crystal	space group	theory	calculated minimum vertical gap between the valence and conduction bands [eV]	measured
Lu2Sn2O7	Fd-3m	r2SCAN meta-GGA	3.47	-
MoLa₂O₆	I4̄2m	HSE06 hybrid DFT	5.15	band gap = 3.65 eV (powder, absorption edge from reflection spectrum)
Sc₂Cs₃I₉	P6₃/mmc	HSE06 hybrid DFT	2.99	-
Ca₃O₄H₂	R3̄m	HSE06 hybrid DFT	5.94	-